r2SCAN+rVV10 gives SrInAlTe4 (P4/nbm) a mean force-constant self-term for Sr of 46 N/m, a mean force-constant self-term for In of 117 N/m, a mean force-constant self-term for Al of 130 N/m and a mean force-constant self-term for Te of 92 N/m. In the lab, HgCr2S4 (Fd-3m) shows an optical gap of 1.4 eV (optical absorption edge) and an optical gap of 1.4 eV (spinel, 298 K). r2SCAN meta-GGA gives spinel HgCr<sub>2</sub>S<sub>4</sub> a calculated E<sub>g</sub>^dir of 0.50 eV and a calculated band-gap energy (incl. SOC) of 0.39 eV.